DFT results

Task: estimate the PBEsol result for AuCuSn2 (Imm2).
Answer: cell parameter a 4.272 Å, lattice constant b 10.49 Å, lattice constant c 7.300 Å, theoretical density 10.11 g/cm³, ⟨d$_{NN}$⟩ 2.641 Å and shortest Cu–neighbor distance in the first coordination shell 2.473 Å

Task: estimate the vdW-DF-C09 result for TaNbW2Te8 (P-6m2).
Answer: ΔE$_f$ -0.18 eV per atom

Q: What does PBE give for In2GaAsSb2 (Imm2)?
A: The longest Sb–neighbour distance in the first coordination sphere is 2.870 Å.

Q: What does PBEsol give for AgBiCr2O8 (I-4)?
A: The calculated lowest direct band-gap energy E$_{dir}$ is 1.322 eV.

Q: What does PET-MAD-S 1.6 (machine-learned potential) give for Cs$_2$Au$_4$CdS$_4$ (#72)?
A: The compression modulus is 29 GPa.

Task: estimate the PBE result for CsSrFe4As4 (C2/m).
Answer: average DOS within approximately ±0.2 eV of the Fermi level 0.760 states/eV per atom, spin polarization ratio near the Fermi energy -20.73 % and maximum spin magnetic moment on a single atom 1.403 μ_B

Task: estimate the PBE result for In$_5$GaSb$_6$ (#12) (under +3.6% shear between [010] and [001]).
Answer: average DOS within approximately ±0.4 eV of the Fermi level 0.549 states/eV per atom, energy difference ΔE with respect to the unstrained lattice 1.106 meV per atom and shear stress component 0.293 GPa

Q: What does r²SCAN+rVV10 give for Mo$_2$ZrVSe$_8$ (#164) (remark: doubtful: it includes the strain energy of another functional's geometry)?
A: The ΔE$_f$ is -0.78 eV per atom.

Q: What does PBEsol give for Mg$_2$Sn$_3$O$_5$ (#119)?
A: The volume is 16.3 A^3/atom.

Q: What does PBE give for WCo$_2$Al (#123)?
A: The volume is 12.3 A^3/atom.

Q: What does MACE-MPA-0 (machine-learned potential) give for LaFePtGe$_2$ (#119) (under biaxial strain of -1.5% in the (001) plane)?
A: The energy difference ΔE with respect to the unstrained lattice is 3.094 meV per atom and the average in-plane stress (tensile positive) is -1.802 GPa.

Experimentally, CrBr2 (monoclinic, C2/m) has a density of 4.236 g/cm³ (298 K).
Q: What does rev-vdW-DF2 give for CrBr$_2$ (#164)?
A: The theoretical density is 4.661 g/cm³, the ⟨d$_{NN}$⟩ is 2.645 Å, the cell parameter a is 3.787 Å, the lattice constant c is 6.076 Å and the avg. NN distance at the Cr site (6 neighbors) is 2.645 Å.

Q: What does PBEsol give for ordered Sn$_{0.75}$Si$_{0.25}$C (#215) (under biaxial strain of -0.5% in the (001) plane)?
A: The theoretical density is 6.297 g/cm³, the ⟨d$_{NN}$⟩ is 2.014 Å, the shortest C–neighbor distance in the first coordination shell is 1.924 Å, the longest C–neighbour distance in the first coordination sphere is 2.165 Å and the lattice strain Δd/d$_0$ of the (001) planes is 0.443 %.

Q: What does PBEsol give for ZrPdSi$_2$ (#31) (uniaxially strained by -1% along [001])?
A: The average DOS within approximately ±0.2 eV of the Fermi level is 0.266 states/eV per atom, the energy difference ΔE with respect to the unstrained lattice is 1.070 meV per atom and the axial stress under uniaxial loading (tensile positive) is -2.197 GPa.

Experiment gives BiTe (P-3m1) a highest zone-centre phonon of 128 cm⁻¹ (film, Raman at room temperature).
Q: What does LAK give for BiTe (Fm-3m) (remark: without LO-TO splitting)?
A: The highest-frequency Γ mode without LO–TO splitting is 76 cm^-1.

Q: What does PET-OMat-S (machine-learned potential) give for ordered K$_{0.5}$Na$_{0.5}$H (#123) (under +1.5% shear between [110] and [001])?
A: The energy difference ΔE with respect to the unstrained lattice is 0.192 meV per atom and the shear stress component is 0.209 GPa.